First-principles data

Formula  Space group  System  Functional  Remark  Result  experiment
β-FeB  Pnma, #62  (0 0 1) surface, 4.0 Å slab  DFT-PBE  doubtful: it includes the strain energy of another functional's geometry  surface energy 2.7 J/m²  -
Nb2CN  R-3m, #166  -  DFT-PBEsol  -  lattice constant a 3.128 Å; lattice constant c 15.33 Å; density 8.124 g/cm³; mean distance to the nearest neighbour 2.187 Å; shortest distance between two atoms 2.161 Å  -
stishovite (SiO2)  P42/mnm  (001) surface, 8.1 Å film  HSE06@PBE  -  ionization energy 8.2 eV  SiO2 (amorphous): ionisation energy = 9.4 eV
PtSn4  Ccce, #68  (1 1 0) surface, 8.5 Å slab  DFT-PBE  -  work function 4.1 eV  PtSn4 (orthorhombic PtSn4, Ccce): work function = 4.7 eV (film, (010) face, photoemission secondary electron cut-off)
KF  Fm-3m  (001) surface, 21.3 Å film  DFT-HSE06  -  computed smallest direct gap 6.738 eV  bulk KF (Fm-3m): optical gap = 9.8 eV (lowest absorption peak)
Ta3Ge4Si2  C222  -  SevenNet-l3i5 (machine-learned potential)  -  volume 16 Å³ per atom  -
MgHf2O5  Cmcm, #63  (0 0 1) surface, 15.5 Å slab  DFT (LDA)  doubtful: it includes the strain energy of another functional's geometry  surface energy 2.1 J/m²  -
TiV3O8  P2/m, #10  -  DFT-PBEsol  -  formation energy -2.6 eV per atom  -
HfWO4  Cmmm, #65  (1 0 0) surface, 10.1 Å slab  DFT-PBEsol  -  mean distance to the nearest neighbour 1.961 Å; distance between the film's outermost nuclei 9.509 Å; shortest distance between two atoms 1.869 Å  -
Hf2ZrS4Se2  C2/m, #12  nanosheet, 2-layer slab  DFT-r2SCAN  -  computed band gap 1.2 eV  -
Ti2CoCu  P2_1/m, #11  -  PET-OMat-S (machine-learned potential)  -  volume 14 Å³ per atom  -
Cu2InGaO4  Pmma, #51  neutral v(In), 32-atom supercell, referenced to the pure elements  SevenNet-l3i5+D3(BJ) (machine-learned potential)  -  formation energy 5.6 eV  -